compound  symmetry  case  functional  remark  result  experiment
Ag3BrI2  Imm2  -  r²SCAN  -  volume 34 Å³ per atom  -
beta-PdCu  -  -  PBEsol  -  elastic constant C44 106.7 GPa; Poisson's ratio (Hill average) 0.370  -
ZrAgIn  #189  -  PET-MAD-S 1.6 (machine-learned potential)  -  elastic constant C44 58.44 GPa; Poisson's ratio (Hill average) 0.339; longitudinal speed of sound in a polycrystal 4.040 km/s; transverse speed of sound in a polycrystal 1.995 km/s; elastic Debye temperature 244.5 K  -
MnS  P63/mmc  -  PBEsol  -  density of states within about 0.2 eV of the Fermi level 0.382 states/eV per atom; mean Fermi velocity 2.567 10⁵ m/s; largest spin moment on one atom 2.838 μB  MnS (α, Fm-3m): ordered moment 5 μB (for Mn, 4.2 K)
VSnSe4  C2/m  -  PBEsol+DMFT  -  largest lasting moment of a d shell in the paramagnet 0.808 μB; largest instantaneous moment of a d shell 1.975 μB; mass enhancement of the quasiparticles 1.534  -
Ca₃PtCu  #11  -  PBEsol  -  density of states within about 0.2 eV of the Fermi level 0.433 states/eV per atom  -
Pb₂MnWO₆  #14  -  LC-ωPBE  not the ground state; doubtful  theoretical band gap 7.4 eV  -
Ru₂NiAl₂  #107  -2.4% uniaxial deformation along [001]  vdW-DF3-opt2  -  density of states within about 0.2 eV of the Fermi level 1.088 states/eV per atom  -
ZnO  #156  -  r²SCAN+D3(BJ)  -  hole mass (harmonic mean over directions) 0.575 m_e  ZnO (wurtzite, P63mc): hole mass 0.59 m_e
LaRu3B2  P6/mmm  -  PET-OMat-S (machine-learned potential)  -  formation energy -0.4 eV per atom  -
HfAuB₄  #191  -  LDA  -  volume 10 Å³ per atom  -
NiCdF₆  #148  -  PET-OMat-S (machine-learned potential)  -  bulk modulus 28 GPa  -
CrB2  R-3m  +2.4% biaxial strain in the (10-10) plane  SevenNet-0 (machine-learned potential)  -  volume 8 Å³ per atom  unstrained CrB2 (P6/mmm): volume 7.82 Å³/atom (diffraction)
Cs2HfBr5I  I4mm  -  rev-vdW-DF2  -  volume 36 Å³ per atom  -
CrMoIr₂  #10  -  PBEsol+DMFT  -  largest lasting moment of a d shell in the paramagnet 0.421 μB; largest instantaneous moment of a d shell 2.080 μB; mass enhancement of the quasiparticles 1.234  -
Ni5InP  P4/mmm  -  LDA (VWN)  -  density of states within about 0.2 eV of the Fermi level 0.242 states/eV per atom  -
Ni₃Cd  #139  NM calculation  AM05  -  density of states within about 0.4 eV of the Fermi level 1.608 states/eV per atom  -
PrCuO₃  #167  +3.38% shear deformation between [112̄0] and [0001]  PBEsol+DMFT  -  largest lasting moment of a d shell in the paramagnet 0.129 μB; largest instantaneous moment of a d shell 0.941 μB; mass enhancement of the quasiparticles 1.344  -
PbHgTe₂  #12  R3̄m ordered phase  OFR2  doubtful: it includes the strain energy of another functional's geometry  energy relative to the C2/m order 2.472 meV/atom  -
LaScAl₂O₆  #155  -  PBEsol  -  electron effective mass 2.05 electron masses  -
Ca₅P₈  #12  +2% biaxial strain parallel to (001)  HSE06  -  theoretical smallest direct gap 2.027 eV; hole mass (harmonic mean over directions) 0.745 m_e; energy relative to the unstrained cell 6.456 meV/atom; mean in-plane stress, positive in tension 2.317 GPa  -
LuScP2  R-3m  -  PBEsol  -  density of states within about 0.2 eV of the Fermi level 0.129 states/eV per atom  -
ordered Rb₀.₅Li₀.₅HBrCl  #1  -  PET-MAD-S 1.6 (machine-learned potential)  -  shear modulus (Hill average) 6.30 GPa; Young's modulus (Hill average) 16.11 GPa; highest zone-centre vibration of the computed cell 1485 cm⁻¹; energy relative to the C2 order with 67% unlike pairs 2.015 meV/atom; Poisson's ratio (Hill average) 0.278; longitudinal speed of sound in a polycrystal 2.785 km/s  -
Hf₂MnCo₃  #166  -1.5% biaxial strain parallel to (0001)  OFR2  -  magnetic moment 0.5 μB per atom  -
WMoN2  R-3m  -  MACE-MPA-0 (machine-learned potential)  -  formation energy 0.0 eV per atom  -
Cu2MnSiSe4  Pmn21  -  HSE06  -  largest spin moment on one atom 4.439 μB  -
Ca2CdO3  C2/m  -  SevenNet-l3i5 (machine-learned potential)  -  bulk modulus 107 GPa  -
ordered Cd₀.₈Zn₀.₂Se  #82  -2.4% biaxial strain parallel to (001)  PBEsol  -  electron effective mass 0.06 electron masses  -
Pb₃Cd₂S₅  #139  +0.75% biaxial strain parallel to (100)  HSE06  -  theoretical smallest direct gap 1.215 eV; hole mass (harmonic mean over directions) 0.253 m_e; energy relative to the unstrained cell 0.932 meV/atom; mean in-plane stress, positive in tension 0.813 GPa  -
C₄N₅S₃  #2  -  HSE06+D3(BJ)  -  volume 14 Å³ per atom  volume 13.91 Å³/atom (293 K, diffraction)
V₃Re₄  #148  -  PET-OMAD-S (machine-learned potential)  -  lowest optical phonon at the zone centre (negative if imaginary) 118.9 cm⁻¹  -
C6H12Te2  P-1  on the lattice of C6H12Se2  RS-DDH+SOC  -  theoretical band gap 2.4 eV  -